Calculated properties

Calculations on LiGaSn (space group Fmmm) with BEEF-vdW (remark: doubtful: it relaxed to a cell whose proportions differ from the given one's by over 8%) yield a volume of 22.5 Å³ per atom.

Calculations on orthorhombic TiHf2GeO8 (space group Cmmm, No. 65) with PET-MAD-S 1.6 (machine-learned potential) yield a volume of 11.2 Å³ per atom.

Calculations on trigonal Sn3S2Se2Te2 (space group P3m1, No. 156) with LDA+SOC yield a density of states within about 0.2 eV of the Fermi level of 0.251 states/eV per atom.

With DFT-r2SCAN, we obtain for monoclinic ThLi2K2O4 (space group C2/m, No. 12) (-0.75% biaxial strain in the (001) plane) a static permittivity of 9.9.

With SevenNet-0+D3(BJ) (machine-learned potential), we obtain for Y4In2O9 (space group Cm) an energy of formation of -2.94 eV per atom.

With SevenNet-0 (machine-learned potential), we obtain for tetragonal Pb2Co2Sr (space group I4/mmm, No. 139) (remark: doubtful: it relaxed to a cell whose proportions differ from the given one's by over 8%) a lowest optical phonon at the zone centre (negative if imaginary) of -67.86 cm⁻¹.

With DFT-r2SCAN, we obtain for TaNbTiSi6 (space group P2) a volume of 14.3 Å³ per atom.

Calculations on tetragonal Pd6TaSb (space group P4/mmm, No. 123) with PET-OMAD-S (machine-learned potential) yield a bulk modulus of 183 GPa.

With DFT-HSE06, we obtain for Mg3ZnSe2Te2 (space group R3m) a calculated smallest direct gap of 2.230 eV and a hole mass (harmonic mean over directions) of 0.395 m_e.

Calculations on TaCu2 (space group P6/mmm) with DFT-PBEsol yield a resistivity at 300 K of 11.3 μΩ cm.

Calculations on monoclinic ordered Cd0.25Hg0.75O (space group Pm, No. 6) (+2% biaxial strain in the (010) plane) with BEEF-vdW yield a volume of 17.2 Å³ per atom.

With HSE03, we obtain for tetragonal ZrCo2Ge2 (space group I4/mmm, No. 139) (+1.6% biaxial strain in the (110) plane) a calculated band gap of 0.00 eV.

With DFT-HSE06, we obtain for orthorhombic Na2RbP (space group Pmmn, No. 59) (remark: doubtful) a hole mass (harmonic mean over directions) of 1.188 m_e.

Calculations on delafossite CoPdO2 (space group R-3m, No. 166) (at 10 GPa) with DFT-HSE06 yield a calculated band gap of 0.00 eV. Measurements on CoPdO2 (R-3m) at ambient pressure find a band gap of 0 eV (a metal, no gap).

With DFT-PBEsol, we obtain for trigonal YLi2NaSb2 (space group P-3m1, No. 164) an energy of formation of -0.80 eV per atom.

With BEEF-vdW, we obtain for tetragonal Cu5Ag (space group P4/mmm, No. 123) a lowest optical phonon at the zone centre (negative if imaginary) of 74.67 cm⁻¹.

Calculations on ZrAl2Si (space group I-4m2) with OFR2 yield a volume of 16.3 Å³ per atom.

With DFT-PBEsol, we obtain for rhombohedral ordered GaP0.2As0.6Sb0.2 (space group R3m, No. 160) (on the lattice of In5PAs3Sb) a calculated band gap of 0.00 eV.

With DFT-HSE06, we obtain for rhombohedral YLaO2 (space group R-3m, No. 166) (at 4.5 GPa) a volume of 20.0 Å³ per atom.

With DFT-PBEsol, we obtain for cubic Co3Hf (space group Pm-3m, No. 221) (on the lattice of HfIr3) a lowest optical phonon at the zone centre (negative if imaginary) of 48.23 cm⁻¹.

With rVV10, we obtain for trigonal WReSe2Te2 (space group P3m1, No. 156) a volume of 23.9 Å³ per atom.

Calculations on orthorhombic ordered Hg0.75Zn0.25Se0.5Te0.5 (space group Amm2, No. 38) with DFT-PBEsol yield an energy of formation of -0.24 eV per atom.

Calculations on monoclinic HfBaSb2O8 (space group C2/m, No. 12) with GW (G0W0 from r2SCAN) yield a calculated band gap of 5.02 eV.

With DFT-HSE06, we obtain for orthorhombic PtV2Si2 (space group Immm, No. 71) (remark: without LO-TO splitting) a top optical phonon of 539 cm⁻¹.

With DFT-r2SCAN, we obtain for Ta7Mo (space group Cmmm) a volume of 17.7 Å³ per atom.

With DFT-r2SCAN, we obtain for orthorhombic VTi3Zr2O2 (space group Imm2, No. 44) (-3.6% uniaxial strain along [010]) (remark: without LO-TO splitting) a top optical phonon of 551 cm⁻¹.

Calculations on hexagonal HgP2 (space group P6_3/mmc, No. 194) with MACE-MPA-0 (machine-learned potential) (remark: doubtful: it relaxed to a cell whose proportions differ from the given one's by over 8%) yield an energy of formation of 0.03 eV per atom.

Calculations on tetragonal ordered Cd0.8Hg0.2Se0.2Te0.8 (space group I-4, No. 82) (-2.4% uniaxial strain along [110]) with PET-MAD-S 1.6 (machine-learned potential) yield an energy relative to the unstrained cell of 1.654 meV/atom and a uniaxial stress, positive in tension of -0.665 GPa.

Calculations on Bi2Te2Se (space group C2/m) with SevenNet-0+D3(BJ) (machine-learned potential) yield a volume of 31.7 Å³ per atom.

Calculations on orthorhombic AlCsSeS (space group Ama2, No. 40) (+1% uniaxial strain along [001]) with DFT-HSE06 yield a volume of 37.2 Å³ per atom.

With DFT-PBEsol, we obtain for triclinic ordered Mg0.2Zn0.4Cd0.4Te (space group P1, No. 1) (remark: doubtful) a static permittivity of 10.8.

Calculations on orthorhombic InWO4 (space group Cmmm, No. 65) (+3% biaxial strain in the (001) plane) with MS-PBEl yield a density of states within about 0.2 eV of the Fermi level of 0.198 states/eV per atom, an energy relative to the unstrained cell of 19.09 meV/atom and a mean in-plane stress, positive in tension of 8.503 GPa.